First-principles data

Bi1 Sb1 Se3 (Pnma) by PBE+D3(BJ) -> lattice constant a 11.58 Å, lattice constant b 4.052 Å, lattice constant c 11.46 Å, density 7.011 g/cm³, mean distance to the nearest neighbour 2.742 Å, shortest distance from Sb to its first shell of neighbours 2.647 Å
Ir1 Pt1 Si2 (Pmn21) by r²SCAN -> lattice constant a 3.546 Å, lattice constant b 5.446 Å, lattice constant c 6.046 Å, density 12.61 g/cm³, mean distance to the nearest neighbour 2.399 Å, shortest distance from Pt to its first shell of neighbours 2.399 Å
Au9 Fe1 Sc4 Si7 (P-6) by GGA-PBE -> lattice constant a 10.35 Å, lattice constant c 4.083 Å
raspite-type PbWO4 by GGA-PBE -> lattice constant a 5.697 Å, lattice constant b 5.080 Å, lattice constant c 13.93 Å, density 7.961 g/cm³, mean distance to the nearest neighbour 1.943 Å, β of the conventional cell 109.7 °; vs experiment: a = 5.567, c = 13.577 Å (single crystal, single-crystal X-ray diffraction, on the paper's own axes), density = 8.46 g/cm³ (monoclinic)
Mn1 Ni1 P2 S6 (C2) by rev-vdW-DF2 -> lattice constant a 5.884 Å, lattice constant b 10.20 Å, lattice constant c 6.613 Å, density 3.220 g/cm³, mean distance to the nearest neighbour 2.135 Å, β of the conventional cell 107.0 °
Pt2Ru3 (I4/mmm) by GGA-PBE -> lattice constant a 2.719 Å, lattice constant c 19.61 Å, density 15.88 g/cm³, mean distance to the nearest neighbour 2.697 Å, shortest distance from Pt to its first shell of neighbours 2.719 Å, longest distance from Pt to its first shell of neighbours 2.883 Å
F2 H1 Na3 (C2/m) by GGA-PBE -> lattice constant a 10.60 Å, lattice constant b 4.728 Å, lattice constant c 6.697 Å, density 2.254 g/cm³, mean distance to the nearest neighbour 2.349 Å, β of the conventional cell 108.5 °
PbZn2PSb (P4mm), at 3 GPa by r²SCAN -> lattice constant a 3.968 Å, lattice constant c 7.612 Å, density 6.800 g/cm³, mean distance to the nearest neighbour 2.655 Å, shortest distance from P to its first shell of neighbours 2.522 Å, longest distance from P to its first shell of neighbours 2.522 Å
Al1 Ga1 P2 (P-4m2) by GGA-PBE -> lattice constant a 3.896 Å, lattice constant c 5.499 Å, density 3.156 g/cm³, mean distance to the nearest neighbour 2.382 Å
Cd1 Co1 F6 Fe1 (C2/c) by PBE+U -> lattice constant a 5.377 Å, lattice constant b 9.473 Å, lattice constant c 9.605 Å, β of the conventional cell 90.30 °
Ga1 P1 (R-3m), +1.2% biaxial strain in the (0001) plane by GGA-PBEsol -> lattice constant a 3.874 Å, lattice constant c 18.99 Å, density 4.064 g/cm³, mean distance to the nearest neighbour 2.298 Å, shortest distance from P to its first shell of neighbours 2.207 Å, longest distance from P to its first shell of neighbours 2.388 Å; vs experiment: unstrained Ga1 P1 (F-43m): density = 4.13 g/cm³ (theoretical density)
Lu12FeNi2Al2 (I4/mmm) by GGA-PBE -> lattice constant a 9.342 Å, lattice constant c 9.333 Å